Computed values

crystal; space group; system; functional; remark; result; lab value
RuNiAl2; P4/mmm; -1.5% biaxial strain in the (001) plane; DFT-PBE; -; "a-axis length 2.957 Å; c 5.795 Å; ρ 7.005 g cm⁻³; mean NN distance 2.542 Å; min. Al–1NN distance 2.539 Å; maximum distance from Al to its first-shell neighbors 2.957 Å"; -
MnFeCr4S8; F-43m; -; DFT-PBE; not the ground state; "density of electronic states g(E) within roughly 0.4 eV on either side of the Fermi level 0.454 states/eV per atom; spin polarization near EF -18.65 %; maximum site-projected spin moment 3.953 μ_B"; -
MoWO5; Cmcm; -; PET-OMAD-S (machine-learned potential); -; V/N 17.5 Å³ per atom; -
YSc4N5; I4/m; -; DFT-PBEsol; -; enthalpy of formation -2.01 eV per atom; -
wurtzite indium(III) phosphide; P6_3mc; -; PET-OMAD-S (machine-learned potential); -; "c44 26.19 GPa; Poisson's ratio (Voigt–Reuss–Hill average) 0.297; estimated Vickers hardness (empirical correlation) 4.516 GPa; polycrystalline longitudinal elastic wave velocity vl 4.661 km/s; S-wave velocity of the polycrystalline material 2.506 km/s; Debye characteristic temperature from elastic data 283.3 K"; "InP (F-43m): Poisson's ratio 0.292 (isotropic average of measured elastic constants), microindentation hardness 4.3 GPa (300 K), longitudinal speed of sound 5.13 km/s, transverse speed of sound 3.08 km/s; InP (cubic, F-43m): Debye temperature 420 K (300 K)"
nickel(II) selenide; -; sheet; DFT (LDA); -; work function φ 4.86 eV; -
Zr2SiGeO8; Pmmm; (010)-plane biaxial strain: -0.5%; DFT-PBEsol; -; calculated Eg (direct) 1.463 eV; -
Hf2ZrTiO8; Cm; (010)-plane biaxial strain: -2%; DFT-r2SCAN; -; CBM effective mass 1.04 m₀; -